When Sb4S2Te3Se (Pm) is calculated with r²SCAN+D3(BJ), the CBM effective mass is 0.19 m₀.
We ran DFT (PBEsol) on BeCdSSe (P3m1, #156) and found that its bulk modulus B_0 is 66 GPa.
When rutile SnO2 (P42/mnm) (-3.6% biaxial strain in the (100) plane) is calculated with r²SCAN-L, the atomic volume is 11.9 Å³ per atom. In the lab, unstrained SnO2 (P42/mnm) shows a volume of 11.92 Å³/atom (diffraction).
We ran DFT-LDA on PbGa2Br6 (R3, #146) and found that its atomic volume is 30.8 Å³ per atom.
When SnGeSi2O8 (Immm, #71) is calculated with DFT (PBEsol), the atomic volume is 9.3 Å³ per atom.
When ZnHf4GeC2 (P-6m2, #187) is calculated with DFT (PBEsol), the bulk modulus B_0 is 147 GPa.
When Ga4VTa3 (Cm, #8) is calculated with r2SCAN meta-GGA, the DOS within ~0.4 eV of E_F is 0.367 states/eV per atom and the Γ-point frequency of the computational cell's topmost phonon branch is 299.8 cm⁻¹.
When ScB2C2 (I4/mcm, #140) is calculated with r2SCAN meta-GGA, the atomic volume is 9.1 Å³ per atom.
When wurtzite CdSe (P63mc) (+1% biaxial strain in the (10-10) plane) is calculated with DFT (PBEsol), the E_strained − E_unstrained is 1.214 meV per atom and the average of the two in-plane principal stresses (tension taken as positive) is 0.694 GPa.
We ran B3LYP on Ca2AuP (Fm-3m) and found that its calculated bandgap is 1.09 eV.
We ran PET-MAD-S 1.6 (machine-learned potential) on Cu8Ir (I4/mmm, #139) (-0.75% axial strain in the [110] direction) and found that its atomic volume is 11.8 Å³ per atom.
We ran MACE-MPA-0 (machine-learned potential) on Ge3C (R-3m, #166) (biaxially strained by +2.4% in the (0001) plane) and found that its E_strained − E_unstrained is 7.237 meV per atom and its average of the two in-plane principal stresses (tension taken as positive) is 2.823 GPa.
We ran DFT (PBEsol) on SrLi4Sb2 (R-3m, #166) and found that its softest optical mode frequency at q = 0 (negative if unstable) is 65.14 cm⁻¹.
When ordered Cs0.4Li0.6At (C2/m, #12) (ε_biax = +3.6% in the (100) plane, all other strains zero) is calculated with HSE06 hybrid DFT, the mean distance to the closest neighbouring atom is 3.123 Å, the shortest At–neighbor distance in the first coordination shell is 2.818 Å and the maximum first-shell bond length around astatine is 2.929 Å.
We ran DFT (PBEsol) on W2Si (I4/mcm) and found that its phonon-limited basal-plane resistivity at 300 K is 29.23 uOhm cm, its e-ph resistivity at 300 K (I ∥ c) is 15.30 uOhm cm, its dimensionless electron–phonon coupling λ_el-ph is 0.555 and its electron mean free path at 300 K is 4.503 nm.
When In3CuN2S2 (P-4m2, #115) is calculated with r2SCAN meta-GGA, the a is 3.713 Å, the c-axis lattice parameter is 10.56 Å, the crystallographic density D_x is 5.706 g/cm3 and the mean distance to the closest neighbouring atom is 2.224 Å.